Task: estimate the PBEsol result for Ga replacing Cd (Ga_Cd) in ordered Cd0.5Hg0.5Se (P3m1) (substitution level 1/9).
Answer: lattice parameter a 4.342 Å, lattice parameter c 6.999 Å, average distance from the impurity site to the 4 nearest atoms 2.478 Å and change in average atomic volume -0.372 %

Q: What does PBEsol give for hexagonal perovskite RbNiCl3?
A: The maximum local spin moment is 1.411 μB.
Measurements on it find an ordered moment of 1.3 μB (for Ni, neutron diffraction).

Q: What does PBE give for the (11-20) surface plane of hafnium silicide (HfSi) (P6_3/mmc) (slab thickness = 3.7 Å)?
A: The mean nearest-neighbour distance is 2.634 Å, the distance between the top and bottom atomic planes of the slab is 2.212 Å and the shortest interatomic distance d_min is 2.634 Å.

Q: What does LDA give for a neutral N vacancy defect (Vac_N) in willemite-II Si3N4 (I-43d) (Si-rich limit, 28-atom supercell) (remark: doubtful: it includes the strain energy of another functional's geometry)?
A: The energy of formation is 3.51 eV.